C7H4F2Se (#11)
functional: HSE06+D3(BJ)
calculated lowest direct bandgap: 2.120 eV

C10H7N3 (#2), biaxially strained by +1.2% in the (010) plane
functional: r²SCAN+D3(BJ)
E_strain: 0.202 meV atom⁻¹
⟨σ_∥⟩ (tension positive): 0.305 GPa

LiCdInSe3 (#8), biaxially strained by +1% in the (010) plane
functional: DFT (r2SCAN)
volume per atom: 27.4 Å^3/atom

ordered SrAuIn0.5Ga2.5 (#5), constrained to the Sr2Zn2InGa5 lattice
functional: hybrid DFT (HSE06)
density of states N(E) averaged over approximately E_F ± 0.2 eV: 0.315 states/eV per atom

ordered Sc0.5In0.25Al0.25N (#8)
functional: PET-OMAD-S+D3(BJ) (machine-learned potential)
frequency of the lowest Γ-point optical mode (negative values denote imaginary frequencies): 162.8 1/cm

ZrMo3S6Te2 (#156)
functional: rMS-RPBEl
density of states N(E) averaged over approximately E_F ± 0.4 eV: 0.206 states/eV per atom

CaPbSeO6 (#149)
functional: hybrid DFT (HSE06)
calculated energy band gap: 3.29 eV

chalcopyrite silver indium telluride
functional: HSE12
calculated energy band gap: 1.25 eV
observed: band gap 0.95 eV (photoconductivity)

C10H12Cl2CuN4O2 (#2)
functional: HSE06+D3(BJ)
largest atomic spin magnetic moment: 0.679 μB

In6N4PAs (#156), biaxially strained by +1% in the (0001) plane
functional: DFT (r2SCAN)
remark: doubtful
E_strain: 1.656 meV atom⁻¹

HfPd (#129), biaxially strained by +1.5% in the (110) plane
functional: r²SCAN+rVV10
calculated energy band gap: 0.00 eV

Pd5ZnSb (P4/mmm)
functional: PET-OMAD-S (machine-learned potential)
frequency of the lowest Γ-point optical mode (negative values denote imaginary frequencies): 92.05 1/cm

Au2Ag6Bi (#71), P = 1.5 GPa
functional: hybrid DFT (HSE06)
volume per atom: 18.7 Å^3/atom

Co2NiAgAl4 (#25)
functional: DFT (PBEsol)
density of states N(E) averaged over approximately E_F ± 0.2 eV: 0.445 states/eV per atom
isotropic shear modulus μ (Hill approximation): 72.21 GPa
Hill Young's modulus E_H: 188.8 GPa
largest atomic spin magnetic moment: 0.137 μB
Hill-averaged Poisson ratio: 0.307
v_L (polycrystal): 6.319 km s⁻¹

Ca2AuO2Cl (#166), biaxially strained by +2% in the (0001) plane
functional: rSCAN
volume per atom: 19.3 Å^3/atom

SrTiSb2 (R-3m)
functional: PBEsol+DMFT
largest local d moment surviving at long times in the paramagnet: 0.129 μB
max. d-shell μ_inst: 1.522 μB
m*/m_band: 1.163

Nb5Ge (#189)
functional: DFT-LDA
remark: doubtful: it includes the strain energy of another functional's geometry
enthalpy of formation: 0.09 eV/atom

NiAg2Al3 (P3m1), on the lattice of NiAg2In3
functional: DFT (PBEsol)
calculated energy band gap: 0.00 eV

IrPtNi4Si6 (Pmm2)
functional: DFT (PBEsol)
volumetric mass density: 8.890 g/cm^3
mean nearest-neighbor separation: 2.330 angstrom
a-axis lattice constant: 3.151 angstrom
lattice parameter b: 3.276 angstrom
c: 14.30 angstrom
mean distance between the iridium site and the 6 closest atoms: 2.426 angstrom

CrV2CN2 (#139), constrained to the CrNb2CN2 lattice
functional: PBEsol+DMFT
largest local d moment surviving at long times in the paramagnet: 1.720 μB
max. d-shell μ_inst: 2.445 μB

scheelite-type LuVO4 (I41/a), +1% uniaxial strain along [110]
functional: LDA+U
calculated energy band gap: 2.83 eV
observed: unstrained LuVO4 (I41/amd): band gap 3.76 eV (optical absorption)

BaZnGa2Al (#119)
functional: SOGGA
density of states N(E) averaged over approximately E_F ± 0.2 eV: 0.324 states/eV per atom

RbInMo2O8 (P-3m1)
functional: DFT (PBEsol)
calculated lowest direct bandgap: 4.158 eV

MgGa2SnN4 (#25), uniaxial [010] strain of -3.6%
functional: DFT (r2SCAN)
volume per atom: 12.4 Å^3/atom

ordered Cd0.75Hg0.25S (#38)
functional: DFT (r2SCAN)
reciprocal of the direction-averaged inverse hole effective mass: 0.316 m_e
median photon energy hν for optical transitions: 5.585 eV

TiTe3 (P4/mmm), +2% biaxial strain in the (110) plane
functional: DFT (r2SCAN)
magnetic moment: 0.47 Bohr magnetons per atom

PdPt3Sn8 (Pm-3m)
functional: PBEsol+SOC
remark: doubtful
density of states N(E) averaged over approximately E_F ± 0.4 eV: 0.420 states/eV per atom

MgCu2SiS2Se2 (#5)
functional: DFT (PBEsol)
remark: doubtful
static dielectric constant ε_0: 9.9

CoCuAuNi2 (#99), biaxially strained by -1.6% in the (001) plane
functional: DFT (PBEsol)
a-axis lattice constant: 2.607 angstrom
c: 17.52 angstrom
volumetric mass density: 12.19 g/cm^3
mean nearest-neighbor separation: 2.475 angstrom
shortest Au nearest-neighbour distance: 2.607 angstrom
maximum distance from Au to its first-shell neighbors: 2.721 angstrom

COSe (#160)
functional: rev-vdW-DF2
reciprocal of the direction-averaged inverse hole effective mass: 2.288 m_e

Co3Ni2 (P4/mmm)
functional: PBEsol+SOC
density of states N(E) averaged over approximately E_F ± 0.2 eV: 1.116 states/eV per atom
largest atomic spin magnetic moment: 1.674 μB
maximum absolute site-resolved orbital moment m_orb: 0.074 μB

Sr2ReCdO6 (#225)
functional: DFT (PBEsol)
enthalpy of formation: -2.09 eV/atom